Simulation summary

orthorhombic Hg3TeS2 (Fdd2) by r²SCAN+rVV10 -> formation energy from the elements -0.17 eV per atom
chalcopyrite-type ZnGeP2, temperature: 300, mass of: Ge, mass: 28.1 by Boltzmann equation in r²SCAN, with Ge's mass set to 28.1 -> share of κ_lat due to interband phonon tunnelling at room temperature (r2SCAN, Boltzmann equation, mass substitution on one element) 1.00 %, relative weight of four-phonon processes in the scattering of heat-conducting phonons at room temperature after changing the mass of one atomic species (r2SCAN Boltzmann transport) 6.0 %, phonon mean free path at 50% cumulative lattice thermal conductivity at room temperature (BTE, r2SCAN, one element's mass changed) 684.1 nm, BTE-calculated LTC along the a axis at room temperature using r2SCAN with one element assigned a different mass 28.51 W/m-K, phonon thermal conductivity along the b axis at room temperature from r²SCAN Boltzmann transport calculations with the mass of one atomic species modified 28.51 W/m-K, c-axis lattice thermal conductivity at room temperature from the Boltzmann transport equation in r2SCAN with the atomic mass of one element altered 29.90 W/m-K
MgGeAs2 (I-42d) by an independent-particle absorption spectrum (r²SCAN+rVV10, shifted to G0W0's gap) -> E(α = 1 μm⁻¹) 1.96 eV, zero-frequency birefringence at the independent-particle level 0.062, variation of the optical absorption onset with polarisation 0.22 eV, static refractive index in the independent-particle approximation 3.06, high-frequency dielectric constant ε∞ in the independent-particle approximation 9.39, theoretical absorption onset relative to the band gap 0.19 eV
tetragonal Pd5InAl2 (I4/mmm) by DFT (PBEsol) -> K0 167 GPa
trigonal Ge5Te6 (P-31c), temperature: 300 by Boltzmann equation in r²SCAN -> average frequency-normalised phonon broadening at room temperature at the r2SCAN level 9.2 %
NaLiS (P4/nmm) by r2SCAN meta-GGA -> formation energy from the elements -1.40 eV per atom
Fe4Ni3 (P-1), (221) surface by r2SCAN meta-GGA -> surface energy γ 2.29 J/m²
monoclinic CuVO3 (C2/c) by HSE06 hybrid DFT -> average volume per atom 12.5 Å3/atom
Nowotny–Juza LiZnAs by HSE06 hybrid DFT -> theoretical bandgap 1.59 eV [experimental value: band gap 1.51 eV (300 K, optical absorption edge)]
monoclinic MgV3O8 (P2_1/c) by r²SCAN+U -> average volume per atom 12.4 Å3/atom
monoclinic Rb3FeO3 (C2/m) by r2SCAN meta-GGA (remark: without scattering by spins) -> phononic thermal conductivity κph parallel to the crystallographic a axis at room temperature from the BTE at the r2SCAN level 1.10 W/m-K, κ_lat,b (300 K, BTE, r2SCAN) 0.72 W/m-K, phonon thermal conductivity along the c axis at room temperature from r2SCAN Boltzmann transport calculations 0.92 W/m-K, mean κ_lat at room temperature with no phonon–isotope scattering (r2SCAN phonon BTE) 0.93 W/m-K, κL along the highest-κ direction at room temperature (r2SCAN, BTE) 1.15 W/m-K
orthorhombic LiBiO3 (Pccn) by r²SCANh -> average volume per atom 11.6 Å3/atom
trigonal CuMn2O6 (P-31m) by r2SCAN meta-GGA -> density 5.37 g/cm³, signed distance to the hull of all other phases (positive above) 115 meV per atom, cohesive energy per atom 4.44 eV per atom, DOS at the Fermi level 0.65 per eV per atom
LiInGeO4 (Pnma) by r2SCAN meta-GGA -> shear modulus of elasticity 57 GPa, Young's modulus E 144 GPa
Sr3YIr8 (P-4m2) by r2SCAN meta-GGA -> minimum plasma energy ħω_p over all directions 2.07 eV, maximum directional plasma frequency ωp,max 2.24 eV, intraband plasma frequency for a-axis polarisation 2.24 eV, ωp (E ∥ b) 2.24 eV, plasma frequency for light polarized along c 2.07 eV, rms Fermi velocity 2.28 10⁵ m/s
monoclinic ordered Mg0.25Zn0.75O (Cm) by HSE06 hybrid DFT -> Nv*K* for holes (HSE06) 1.4, hole mass mh along the lowest-mass direction with the HSE06 hybrid functional 1.52 m_0, HSE06 hole effective mass along the heaviest direction 4.09 m_0, HSE06 minimum direct VB1–VB2 splitting near the VBM 0.01 eV, assured HSE06 complexity factor for holes 1.4, assured valence-band density of states effective mass at the HSE06 level 2.72 m_0
Sr(N3)2 (Fddd) by Boltzmann equation in r²SCAN -> Wigner coherence term as a fraction of the total lattice thermal conductivity at room temperature (r2SCAN, Boltzmann transport) 27.00 %, anisotropy factor κ_lat(max)/κ_lat(min) at room temperature from the BTE with the r2SCAN meta-GGA 1.46, minimum over directions of the r2SCAN lattice thermal conductivity (LTC) at room temperature 1.21 W/m-K, average phonon linewidth-to-frequency ratio at room temperature from the Boltzmann transport equation with r2SCAN 7.70 %, BTE-calculated mean phonon thermal conductivity κph at room temperature using the r²SCAN functional 1.51 W/m-K
C14 Laves phase ScTc2 (P6_3/mmc) by r2SCAN meta-GGA -> formation energy from the elements -0.33 eV per atom
monoclinic Ho3RuC4 (C2/m) by r2SCAN meta-GGA -> shear modulus of elasticity 97 GPa, Young's modulus E 244 GPa
LiNO3 (R-3c) by the Bethe-Salpeter equation for an X-ray absorption spectrum (on r²SCAN's bands) -> BSE-calculated cross-section σ at the first peak of the nitrogen K-edge NEXAFS spectrum 7.22 Mb
tetragonal HfZr9In2 (P4/mmm) by Eliashberg theory (on r²SCAN's linear response, with PBEsol's spin-orbit correction) -> γ (r2SCAN, with SOC correction if any) 37.06 mJ/(mol K²), superconducting transition temperature from anisotropic Eliashberg theory in r2SCAN, including any correction for spin-orbit coupling 1.7 K, electron-phonon coupling constant λ 0.56, superconducting transition temperature from isotropic Eliashberg theory 1.7 K, relative spread of the superconducting gap over the Fermi surface (r2SCAN, with any SOC correction) 41 %, clean-limit London penetration depth 89 nm
orthorhombic CaY2Ge4O12 (Cmme), (0 2 1) face by r2SCAN meta-GGA -> surface energy γ 1.19 J/m²
monoclinic Ta2O5 (C2) by r²SCAN+rVV10 -> total magnetic moment per atom 0.00 μB per atom
tetragonal CaGaN (P4/nmm) by anisotropic Eliashberg theory in r²SCAN -> superconducting transition temperature from anisotropic Eliashberg theory in r2SCAN, including any correction for spin-orbit coupling 0.0 K